In5 Pd1 Y3 (space group P-62m, no. 189)
functional: r²SCAN
cell parameter a: 7.451 angstrom
cell parameter along the c axis: 4.495 angstrom
ρ_calc: 7.278 g/cm^3
average nearest-neighbour interatomic distance: 2.920 angstrom
minimum distance from Y to its nearest neighbors: 3.003 angstrom
longest Y bond length in the first coordination shell: 3.487 angstrom

coronene (C24H12)
functional: r²SCAN+D3(BJ)
cell parameter a: 9.899 angstrom
cell parameter along the c axis: 15.81 angstrom
ρ_calc: 1.467 g/cm^3
average nearest-neighbour interatomic distance: 1.195 angstrom
∠(a, c) of the conventional cell: 110.4 °
minimum distance from C to its nearest neighbors: 1.082 angstrom
experiment: a = 10.085, b = 4.691 Å (single crystal, 295 K, single-crystal X-ray diffraction, on the paper's own axes)

Cu3 Mn1 Ni1 Pd4 (space group Fmm2, no. 42), at p = 2 GPa
functional: GGA-PBEsol
cell parameter a: 3.754 angstrom
b lattice parameter: 11.09 angstrom
cell parameter along the c axis: 11.04 angstrom
ρ_calc: 10.55 g/cm^3
average nearest-neighbour interatomic distance: 2.537 angstrom
minimum distance from Pd to its nearest neighbors: 2.509 angstrom

ordered Ga0.875Al0.125S (space group P3m1, no. 156), (0001) biaxial strain, ε = +2%
functional: HSE06+D3
cell parameter a: 3.649 angstrom
cell parameter along the c axis: 31.45 angstrom
ρ_calc: 3.533 g/cm^3
average nearest-neighbour interatomic distance: 2.345 angstrom
minimum distance from Al to its nearest neighbors: 2.327 angstrom
longest Al bond length in the first coordination shell: 2.504 angstrom